With SCAN+rVV10, we obtain for MgHg₂ZnS₄ (R3m, rhombohedral) an average volume per atom of 23 Å3/atom.
Calculations on Zr₂PtNiSi₄ (Cmc2₁, orthorhombic) (100% unlike-species pairs, Cmc21 ordering) with DFT (LDA) (remark: doubtful: it includes the strain energy of another functional's geometry) yield a total-energy difference E − E(ordered Pm) of -5.662 meV/atom.
Calculations on W₃Se₄Te₂ (Cm, monoclinic) (under 4.5 GPa) with rev-vdW-DF2 yield an average volume per atom of 21 Å3/atom.
Calculations on Ta₃Co₇RuAl (P3m1, trigonal) with PET-OMat-S (machine-learned potential) yield a GH of 82.13 GPa, a Young's modulus E in the Hill approximation of 219.0 GPa, a stiffness matrix element C11 of 380.7 GPa, a stiffness matrix element C12 of 158.3 GPa, a stiffness matrix element C13 of 140.1 GPa and a stiffness matrix element C33 of 337.7 GPa.
Calculations on Mn₅Fe (Amm2, orthorhombic) with MACE-MPA-0 (machine-learned potential) yield a formation energy of 0.0 eV per atom.
With DD-RSH-CAM, we obtain for InHCl₂ (P2₁/m, monoclinic) a calculated min. direct gap of 4.040 eV.
With r2SCAN+D3(BJ), we obtain for C₆H₄BCl₃N₂S (C2/m, monoclinic) a mass per unit volume of 1.772 g cm⁻³, an average nearest-neighbor distance of 1.338 Å, an a-axis length of 14.85 Å, a unit-cell parameter b of 7.151 Å, a cell parameter along the c axis of 9.912 Å and an interaxial angle β in the conventional cell of 115.5 deg.
With DFT (LDA), we obtain for Sn₃S₂Se₄ (P3m1, trigonal) a directionally averaged hole effective mass (harmonic mean) of 0.554 m_0.
With r2SCAN+rVV10, we obtain for Sn₂PtSe₆ (P-3m1, trigonal) a stiffness matrix element C33 of 26.27 GPa, a stiffness matrix element C44 of 10.48 GPa and a Poisson's ratio (Voigt–Reuss–Hill average) of 0.254.
Calculations on MnPt₃Se₈ (C2/m, monoclinic) with rev-vdW-DF2 yield an average volume per atom of 21 Å3/atom.
With hybrid DFT (HSE06), we obtain for Mg4SeSTe2 (P1) a formation energy of -1.2 eV per atom.
Calculations on BaLuTe₂F (P4/mmm, tetragonal) with WC yield a formation energy of -2.3 eV per atom.
With hybrid DFT (HSE06), we obtain for Ag7Cu (C2/m) a formation energy of 0.0 eV per atom.
With PBEsol+DMFT, we obtain for VO (P6₃mc, hexagonal) a maximum long-time d-shell magnetic moment in the paramagnetic phase of 0.605 μ_B, a maximum instantaneous local moment of a d shell of 1.868 μ_B and a quasiparticle mass enhancement of 1.676.
With MACE-MPA-0 (machine-learned potential), we obtain for TaV₃Co₄Ge₄ (P-1, triclinic) an isotropic aggregate VS of 2.812 km s⁻¹ and a Debye characteristic temperature from elastic data of 397.0 K.
Experimentally, V2O5 (orthorhombic alpha-V2O5, Pmmn) has an optical gap of 2.47 eV (powder, UV-Vis absorption). Calculations on β-V₂O₅ (P2₁/m, monoclinic) with HSE06+D3(BJ) yield a calculated bandgap energy of 2.8 eV.
With DFT (r2SCAN), we obtain for CaPdAgPb₂ (I-4m2, tetragonal) a mass per unit volume of 8.626 g cm⁻³, an average nearest-neighbor distance of 2.931 Å, an a-axis length of 4.688 Å, a cell parameter along the c axis of 11.72 Å and a mean bond length between the Pb site and its 5 nearest neighbours of 2.797 Å.
Calculations on Zr₄HfC₄ (I4/m, tetragonal) with hybrid DFT (HSE06) (remark: doubtful: it includes the strain energy of another functional's geometry) yield a formation energy of -1.0 eV per atom.
With DFT (LDA), we obtain for HgAs2 (Pna21) (remark: doubtful: it includes the strain energy of another functional's geometry) a formation energy of 0.1 eV per atom.
With N12, we obtain for Y3Sc2SiTe5 (C2/m) (+1.6% biaxial strain in the (010) plane, other dimensions held) an electronic DOS in a window of about ±0.4 eV centered on the Fermi energy of 0.340 states/eV per atom.
Calculations on InSnBi (I4mm) with SCAN+rVV10 (remark: doubtful: it relaxed to a cell whose proportions differ from the given one's by over 8%) yield an average volume per atom of 28 Å3/atom.
With DFT (r2SCAN), we obtain for Ag₂C₂N₂TeSe (P3m1, trigonal) a calculated bandgap energy of 1.6 eV.
With DFT (r2SCAN), we obtain for Mg₂Ru₂O₇ (Fd-3m, cubic) a formation energy of -1.6 eV per atom.
Calculations on MgHg₂ZnTe₄ (P-4m2, tetragonal) with OFR2 yield a calculated min. direct gap of 0.493 eV.